First-principles data

lithium azide (C2/m); AM05; B0: 30 GPa; vs observed: bulk modulus = 19.1 GPa (equation of state)
BeAlSiO4(OH) (P21/c); revTPSS; B0: 146 GPa; vs observed: bulk modulus = 159 GPa (euclase, single crystal, isothermal, pressure derivative assumed 4, static compression)
filled skutterudite PrFe4P12; optB86b-vdW; B0: 161 GPa
L10 NbIr; AM05; B0: 285 GPa; vs observed: bulk modulus = 301 GPa (CuAu type)